Computed values

SevenNet-0 (machine-learned potential) predicts that CuGaO2 (P3m1) has an elastic modulus C44 of 12.51 GPa.

r²SCAN gives PbZrTa2Se8 (Cm) (remark: doubtful: the gap is so narrow that the bands may be inverted) a hole eff. mass (directional harmonic avg.) of 1.006 m0.

GGA-PBEsol predicts that Ga3PrPt (I-4m2, tetragonal) has a magnetization M of 0.43 μB per atom.

r2SCAN+rVV10 predicts that GaP (P63/mmc, hexagonal) has a cell volume per atom of 24.7 Å^3/atom. Experiment gives GaP (F-43m) a volume of 20.24 Å³/atom (diffraction).

Stillinger-Weber (force field) predicts that Cd2S3SeZn2 (P3m1, trigonal) has a cell volume per atom of 22.8 Å^3/atom.

r²SCAN predicts that Ca6SnGeO2 (P4/mmm) (+2.4% biaxial strain in the (001) plane) has a theoretical energy band gap of 0.00 eV.

rev-vdW-DF2 gives MoSeTe (P63mc) (at 8 GPa) a theoretical minimum vertical band gap of 1.134 eV.

vdW-DF-C09 gives LaO6SbTi2 (Cm, monoclinic) an enthalpy of formation of -2.93 eV/atom.

GGA-PBE gives CdMgO5Zn3 (R3m, rhombohedral) a cell volume per atom of 13.2 Å^3/atom.

GGA-PBE predicts that Ba2O6SnTi (P4/mmm, tetragonal) has a theoretical energy band gap of 2.08 eV.

HSE predicts that a 2D sheet of ClInO has a theoretical energy band gap of 4.26 eV.

GFN1-xTB (tight binding) predicts that GeN4Si2 (Imma, orthorhombic) ((001) in-plane biaxial strain of +1.6%, no out-of-plane cell relaxation) has a theoretical minimum vertical band gap of 1.152 eV.